tetragonal CuFe3 (P4/mmm, no. 123), cell parameters taken from Fe3Ir
functional: DFT-LDA
total magnetic moment per atom: 1.90 Bohr magnetons per atom

monoclinic As2C6Cl2S4 (P21/c, no. 14)
functional: rVV10
theoretical electronic band gap: 0.00 eV

NbNi7 (Fm-3m)
functional: LDA+SOC
theoretical electronic band gap: 0.00 eV

ScSe3 (Cmcm)
functional: rev-vdW-DF2
D(E) averaged from about 0.2 eV below to about 0.2 eV above E_F: 0.211 states/eV per atom

tetragonal Ge2Si (I4/mmm, no. 139), input structure in space group I4/mmm
functional: AM05
average volume per atom: 18.9 Å^3/atom

rhombohedral AgAlS2 (silver thioaluminate) (R3m, no. 160)
functional: PET-OMAD-S (machine-learned potential)
bulk modulus K: 85 GPa

LiS (P63/mmc)
functional: DFT (PBEsol)
ΔE_f: -0.97 eV atom⁻¹

orthorhombic CH4N2Se (Pmc21, no. 26), applied [100]–[001] shear of +5.4%
functional: HSE06+D3
theoretical electronic band gap: 4.04 eV

tetragonal AgGa2NiZn4 (P4/mmm, no. 123)
functional: DFT-LDA
remark: doubtful: it includes the strain energy of another functional's geometry
ΔE_f: 0.01 eV atom⁻¹

BiSb3S3 (R-3m), -2% biaxial strain in the (0001) plane
functional: rVV10
average volume per atom: 27.7 Å^3/atom

tetragonal Al3Mo2 (I4/mmm, no. 139), -1.2% (001) biaxial strain
functional: OFR2
D(E) averaged from about 0.2 eV below to about 0.2 eV above E_F: 0.541 states/eV per atom
E_strain: 3.505 meV/atom
average in-plane stress (tensile positive): -2.920 GPa

triclinic C5H6N2O5 (P-1, no. 2), at 2 GPa
functional: HSE06+D3
average volume per atom: 8.3 Å^3/atom
measured: C5H6N2O5 (P-1) at ambient pressure: volume 9.51 Å³/atom (298 K, diffraction)

orthorhombic HfPd5 (Cmmm, no. 65)
functional: r2SCAN+rVV10
ΔE_f: -0.65 eV atom⁻¹

tetragonal PbSe8SrW2 (I-4, no. 82)
functional: PET-MAD-S 1.6 (machine-learned potential)
remark: without LO-TO splitting
highest-frequency Γ mode without LO–TO splitting: 311 1/cm

trigonal Bi2FeO9Sr3 (P-3m1, no. 164)
functional: HSE06 hybrid DFT
ΔE_f: -1.82 eV atom⁻¹

monoclinic Mg2PbSrTe4 (P2/m, no. 10)
functional: HSE06 hybrid DFT
theoretical min. direct gap: 1.902 eV